First-principles data

We ran SCAN on ordered K$_{0.5}$Na$_{0.5}$Pd$_2$O$_3$ (space group R3m) (remark: doubtful) and found that its electron effective mass m* is 2.75 m0.
When neutral antisite Se on the Te sublattice in Pt$_3$TeSe$_5$ (space group P3m1) (36-atom supercell) is calculated with PBE+D3(BJ) (remark: doubtful), the density of states within about 0.4 eV of the Fermi energy is 0.284 states/eV per atom.
When molybdenum diphosphide (space group C2/m) is calculated with PBE, the E$_f$ is -0.53 eV per atom.
We ran WC on a neutral missing Ga atom in GaAl$_3$As$_3$Bi (space group R3m) (32-site supercell, all Δμ = 0 relative to the elemental phases) (remark: doubtful: it includes the strain energy of another functional's geometry) and found that its formation energy E$_f$ is 2.61 eV.
We ran PBEsol on rock-salt indium nitride and found that its V/N is 12.6 Å³ per atom. Measurements on InN (P63mc) find a volume of 15.39 Å³/atom (diffraction).
When the ZrSiC$_2$ (10$\bar{1}$0) surface (space group P6$_3$mc) (14.3 Å thick film) is calculated with HSE06@PBE, the theoretical E$_g$ (direct) is 0.893 eV.
When a neutral O vacancy (site 2 of 6) in HfZr3O8 (space group Pmm2) (24-atom cell) is calculated with PBEsol, the maximum host-atom displacement is 0.190 angstrom.
We ran MACE-MPA-0+D3(BJ) (machine-learned potential) on ordered Na$_{0.5}$Li$_{0.5}$CaHSiO$_4$ (space group P1) and found that its V/N is 11.3 Å³ per atom.
We ran PBE on the ordered Sn$_{0.5}$Ge$_{0.5}$O$_2$ (100) surface (space group P$\bar{4}$2$_1$m) (4.7 Å thick film) and found that its mean nearest-neighbour (NN) spacing is 1.826 angstrom, its z$_{max}$ − z$_{min}$ of the slab's atomic positions is 4.500 angstrom and its shortest nearest-neighbor distance is 1.769 angstrom.
We ran LDA on neutral antisite P on the Nb sublattice (next to 6 P) in NbPBr (space group P$\bar{6}$m2) (-0.75% biaxial strain in the (0001) plane, 24-atom supercell) and found that its density of states within about 0.4 eV of the Fermi energy is 0.526 states/eV per atom.
We ran PBE on a neutral niobium-on-silicon antisite defect (next to 1 Mo, 3 Nb, 9 Si and 1 Ta) in monoclinic MoNbTaSi₆ (space group #3) (supercell size: 36 atoms, reference: pure elements) and found that its formation energy E$_f$ is 1.87 eV.
When rock-salt RbH (space group Fm-3m) is calculated with PBEsol, the cell length a is 5.927 angstrom, the ρ is 2.759 g/cm^3, the mean nearest-neighbour (NN) spacing is 2.964 angstrom and the mean interatomic distance between rubidium and its 6 nearest neighbouring atoms is 2.964 angstrom. In experiments on it, a = 6.05 Å (powder, 300 K) and the density is 2.6 g/cm³ (rock salt, direct determination).
We ran PBEsol on rock-salt NbC (space group Fm-3m) and found that its E$_f$ is -0.64 eV per atom. In the lab, NbC (Fm-3m) shows a formation enthalpy of -140 kJ/mol (fcc metal sublattice, 298 K).
We ran r²SCAN on the ordered Sn$_{0.5}$Ge$_{0.5}$ (11$\bar{2}$0) surface (space group P6$_3$/mmc) (8.2 Å thick film) and found that its WF is 4.53 eV.
When the (100) surface of YAgTe2 (space group P-421m) (13.8 Å film) is calculated with PBEsol, the specific surface energy is 0.52 J/m^2.
We ran AM05 on a neutral missing Na atom in ilmenite sodium niobate (40-site supercell, all Δμ = 0 relative to the elemental phases) (remark: doubtful: it includes the strain energy of another functional's geometry) and found that its formation energy E$_f$ is 5.09 eV.
When the (11-20) surface of Pt2CdSn (space group P-6m2) (4.1 Å film) is calculated with PBE, the mean nearest-neighbour (NN) spacing is 2.678 angstrom, the z$_{max}$ − z$_{min}$ of the slab's atomic positions is 1.969 angstrom and the shortest nearest-neighbor distance is 2.667 angstrom.
We ran PBEsol on a neutral Hf vacancy in HfZrO4 (space group Pmmn) (48-atom cell) and found that its mean outward NN displacement Δr around the defect is 0.214 angstrom and its maximum host-atom displacement is 0.254 angstrom.
When ZrTiCrN$_3$ (space group Imm2) is calculated with r²SCAN, the density of states within about 0.4 eV of the Fermi energy is 0.334 states/eV per atom, the degree of spin polarisation around E$_F$ is -11.70 % and the highest spin magnetic moment among all atomic sites is 2.813 Bohr magnetons.
When C substituting for N (next to 2 Hf and 4 Ti) in HfTi3N2 (space group Pmn21) (12.5% C) is calculated with SCAN, the density of states within about 0.4 eV of the Fermi energy is 0.483 states/eV per atom.
When a neutral missing Sb atom (site 2 of 2) in Mg$_3$Sb$_2$P$_4$ (space group P$\bar{4}$3m) (36-atom supercell) is calculated with r2SCAN+rVV10, the density of states within about 0.4 eV of the Fermi energy is 0.170 states/eV per atom.
When WNbS$_4$ (space group Cm) is calculated with optB88-vdW, the theoretical energy gap is 0.00 eV.
We ran PBE on the FeRu (110) surface (space group Pm$\bar{3}$m) (10.5 Å thick film) and found that its WF is 4.83 eV.
When a 2D slab of ordered GaTe$_{0.5}$Se$_{0.5}$ is calculated with PBEsol (remark: doubtful), the E$_{vac}$ − E$_{CBM}$ is 3.83 eV.
We ran r2SCAN+rVV10 on Si substituting for P in PAsO4 (space group Pnma) (1 in 8) (remark: doubtful: it includes the strain energy of another functional's geometry) and found that its substitution energy E$_{sub}$ is 0.94 eV.
We ran PBE on CuLa$_2$Si$_3$ (space group P$\bar{6}$m2) and found that its density of states within about 0.4 eV of the Fermi energy is 0.518 states/eV per atom.
When the (110) surface of zinc-blende CdTe (space group F-43m) (11.7 Å film) is calculated with PW91, the E$_{vac}$ − E$_{VBM}$ is 5.28 eV. Experiment gives the (110) surface of CdTe (F-43m) an ionisation energy of 5.78 eV ((110) face, photothreshold).
We ran PBEsol on the Al$_4$YN$_5$ (100) surface (space group C2/m) (17.4 Å thick film) and found that its E$_{vac}$ − E$_{CBM}$ is 5.01 eV.
When ordered Sn$_{0.2}$Ge$_{0.4}$Si$_{0.4}$ (space group Cm) is calculated with PBEsol, the V/N is 23.5 Å³ per atom.
We ran PBE on cubic perovskite SrNbO3 (space group Pm-3m) and found that its V/N is 13.4 Å³ per atom. In the lab, SrNbO3 (Pnma) shows a volume of 13.07 Å³/atom (diffraction).
When the ordered Ga$_{0.75}$Al$_{0.25}$As (010) surface (space group Cm) (10.2 Å thick film) is calculated with AM05 (remark: doubtful: it includes the strain energy of another functional's geometry), the specific surface energy is 0.68 J/m^2.
When the (001) surface of PtPd2 (space group I4/mmm) (17.8 Å film) is calculated with PBE, the density of states within about 0.2 eV of the Fermi energy is 2.077 states/eV per atom.